barium niobium titanium oxide (Ba3Nb2TiO9) (P-3m1) by PBEsol -> atomic volume 13 A^3/atom
intermetallic CrRh4RuAl2 (P4/mmm) by LDA -> atomic volume 13 A^3/atom
Zr5N4 (R-3m), at 10 GPa by r2SCAN -> atomic volume 13 A^3/atom
La4BiAs2Te (P2/m) by PET-OMat-S (machine-learned potential) -> atomic volume 32 A^3/atom
Zr4CN (Cmmm) by PBEsol -> atomic volume 16 A^3/atom
lanthanum cerium iron germanide (LaCe2Fe3Ge9) (Fmm2), (001) biaxial strain, ε = +1.5% by PBEsol -> atomic volume 18 A^3/atom
Zn3HgCd6S2Te8 (P1) by PBEsol -> atomic volume 30 A^3/atom
intermetallic Au8Li (I4/mmm) by HISS -> atomic volume 17 A^3/atom
PbBi2Te2Se2 (P2/m), ε_[100] = -3%, uniaxial by r2SCAN+rVV10 -> atomic volume 32 A^3/atom
Ta3Ir2 (P4/mmm) by PBEsol -> atomic volume 16 A^3/atom
intermetallic MgCo2Pb (P4/mmm) by mBEEF -> atomic volume 14 A^3/atom
AuCd2InSe4 (I-42m) by PET-OMAD-S+D3(BJ) (machine-learned potential) -> atomic volume 27 A^3/atom
cadmium vanadium fluoride (CdVF6) (Fm-3m), FM state by WC -> atomic volume 17 A^3/atom
HMgOF (Pmn2_1) by r2SCAN -> atomic volume 9 A^3/atom [expt.: HMgOF (Pnma): volume 9.10 Å³/atom (diffraction)]
lead iron niobium oxide (Pb3FeNb2O9) (P-3m1) by PBEsol -> atomic volume 13 A^3/atom
intermetallic LiMgCu12Al2 (Imm2), (010) biaxial strain, ε = +1.6% by PET-OMat-S (machine-learned potential) -> atomic volume 13 A^3/atom
C4H10N4O2 (P-1), P = 1 GPa by r2SCAN+rVV10 -> atomic volume 8 A^3/atom [expt.: C4H10N4O2 (P-1) at ambient pressure: volume 8.77 Å³/atom (295 K, diffraction)]
intermetallic Ti6MoFe (I4/mmm), ε_[001] = +0.75%, uniaxial by PET-OMat-S (machine-learned potential) -> atomic volume 16 A^3/atom
MgZn4Se2Te3 (R3m) by r2SCAN -> atomic volume 27 A^3/atom
barium copper oxide (BaCu3O4) (Cmmm), ε_[100] = -0.75%, uniaxial by PBEsol -> atomic volume 15 A^3/atom [expt.: unstrained BaCu3O4 (Cmmm): volume 14.97 Å³/atom (diffraction)]
Fe3Cu (Pm-3m) by LDA -> atomic volume 10 A^3/atom
InSb3S2Te4 (Pm), -1% biaxial strain in the (001) plane by SevenNet-0+D3(BJ) (machine-learned potential) -> atomic volume 28 A^3/atom
FeCoPd2 (Pmmm) by PBEsol -> atomic volume 13 A^3/atom
Mo3TiS7Te (Pm) by rev-vdW-DF2 -> atomic volume 19 A^3/atom